Simulation summary

EAM (force field) predicts that FeCoNi2 [I4/mmm] (+2.4% biaxial strain in the (001) plane) has an average volume per atom of 11.2 Å3/atom. DFT-LDA gives Ti2MnF9 [P-3m1] an average volume per atom of 14.6 Å3/atom. HSEsol predicts that the Sc-V-Ga compound ScV2Ga4 [I4/mmm] has an average volume per atom of 14.9 Å3/atom. hybrid DFT (HSE06) predicts that rutile SnO2 (+3% biaxial strain in the (100) plane) has an average volume per atom of 12.3 Å3/atom. In experiments on unstrained SnO2 (P42/mnm), the volume is 11.92 Å³/atom (diffraction). DFT (PBEsol) gives ZnSiO3 [Ibam] (-1% uniaxial strain along [001]) an average volume per atom of 14.0 Å3/atom. Measurements on unstrained ZnSiO3 (C2/c) find a volume of 11.05 Å³/atom (diffraction). hybrid DFT (HSE06) predicts that LaPdAl5 [P4/mmm] has an average volume per atom of 19.5 Å3/atom. PET-OMat-S (machine-learned potential) gives the Rh-Ni-Ru-Al compound Rh3Ni3Ru2Al8 [P4/mmm] an average volume per atom of 13.0 Å3/atom. SevenNet-l3i5 (machine-learned potential) predicts that the hafnium titanium chromium nitride Hf2TiCrN4 [Pmm2] (+0.8% biaxial strain in the (100) plane) has an average volume per atom of 10.7 Å3/atom. hybrid DFT (HSE06) predicts that BaZnCdGa2 [Imm2] has an average volume per atom of 24.0 Å3/atom. SevenNet-0 (machine-learned potential) gives HfZr2Rh3 [Immm] (-1% biaxial strain in the (001) plane) an average volume per atom of 18.3 Å3/atom. PET-OMAD-S+D3(BJ) (machine-learned potential) predicts that C2H12B2N2 [P2_1/c] (at 6 GPa) has an average volume per atom of 5.6 Å3/atom. When C2H12B2N2 (P21/c) at ambient pressure is measured, the volume is 7.55 Å³/atom (100 K, diffraction). rev-vdW-DF2 predicts that the tantalum tungsten tin sulfide Ta2WSnS8 [Cm] (at 2 GPa) has an average volume per atom of 19.1 Å3/atom. DFT (PBEsol) gives the Fe-Co-Ni-Pd compound Fe5Co3NiPd [Cm] (-0.75% uniaxial strain along [010]) an average volume per atom of 11.4 Å3/atom. DFT (PBEsol) predicts that the indium aluminum tungsten selenide InAlWSe6 [P-31c] has an average volume per atom of 22.8 Å3/atom. rev-vdW-DF2 predicts that InPO [C2/m] has an average volume per atom of 19.4 Å3/atom. HSE06+D3 predicts that C2H3AgClN [P2_1/m] (at 1.5 GPa) has an average volume per atom of 12.9 Å3/atom. r²SCAN+rVV10 gives C34H42N6NiS4 [P-1] (remark: doubtful: the cell isn't fully relaxed) an average volume per atom of 10.0 Å3/atom. Measurements on C34H42N6NiS4 (P-1) find a volume of 10.96 Å³/atom (296 K, diffraction). hybrid DFT (HSE06) predicts that Ge6SnSi3C6 [Pm] (+1% biaxial strain in the (001) plane) has an average volume per atom of 14.2 Å3/atom. rVV10 predicts that C18H4Br4N4S4 [P-1] has an average volume per atom of 14.2 Å3/atom. DFT (r2SCAN) predicts that In2BiTe [P4/mmm] has an average volume per atom of 30.4 Å3/atom. PET-OMat-S (machine-learned potential) gives TiPtNi2Si4 [Pm] (-1% uniaxial strain along [001]) an average volume per atom of 13.8 Å3/atom. MACE-MPA-0 (machine-learned potential) predicts that the titanium cobalt sulfide Ti3CoS6 [R-3] has an average volume per atom of 16.7 Å3/atom. hybrid DFT (HSE06) predicts that the Mg-Y-Sn compound MgY3Sn2 [P4/mmm] has an average volume per atom of 26.8 Å3/atom. DFT (PBEsol) gives the lanthanum nickel oxide LaNi7O12 [Im-3] (at 9 GPa) (remark: doubtful) an average volume per atom of 8.8 Å3/atom.